Compound, Symmetry, System, Theory, Remark, Result, observed
orthorhombic PtAu2, Immm, -, r²SCAN, -, ρ 19.52 g/cc; nearest-neighbor distance averaged over all atoms 2.847 angstrom; unit cell dimension a 2.865 angstrom; length of lattice vector b 4.063 angstrom; unit-cell edge length c 8.607 angstrom; average Au-site bond length (12 nearest neighbors) 2.871 angstrom, -
rhombohedral GaCuSi2O6, R32, -, r²SCAN, -, lowest zone-center optical phonon frequency (negative if imaginary) -175.1 1/cm, -
scheelite-type MoBaO4, -, -, LDA, -, volume 16 Å^3/atom, "volume = 16.67 Å³/atom (298 K, diffraction)"
rhombohedral AlB4P5, R3m, -, HSE06, doubtful, calculated electronic band gap 0.3 eV, -
tetragonal Pt2TaScCa, I-4m2, -, PBEsol, -, K_0 124 GPa, -
cubic ZnNiAs, F-43m, -, PBEsol, -, density of states within about 0.2 eV of the Fermi energy 0.400 states/eV per atom; mean Fermi speed 7.185 10⁵ m/s; G_VRH 31.87 GPa; modulus of elasticity (Hill average) 88.25 GPa; stiffness matrix element C11 163.8 GPa; stiffness matrix element C12 108.9 GPa, -
monoclinic W5TaTi2, C2/m, -, PBEsol, -, density of states within about 0.2 eV of the Fermi energy 0.946 states/eV per atom, -
rhombohedral RbBrF6, R-3m, on the lattice of KBrF6, HSE06, -, calculated electronic band gap 5.3 eV, -
tetragonal Zn2RuSc2, I4/mmm, -, BEEF-vdW, -, volume 17 Å^3/atom, -
NiSn, P63/mmc, -, SG4, -, density of states within about 0.2 eV of the Fermi energy 0.524 states/eV per atom; mean Fermi speed 6.930 10⁵ m/s, -
tetragonal CrZrN, P4/nmm, -, MACE-MPA-0 (machine-learned potential), -, K_0 232 GPa, -
Na5LiO6, Cm, -, r²SCAN, -, ω_max(Γ) of the simulation cell 861.4 1/cm, -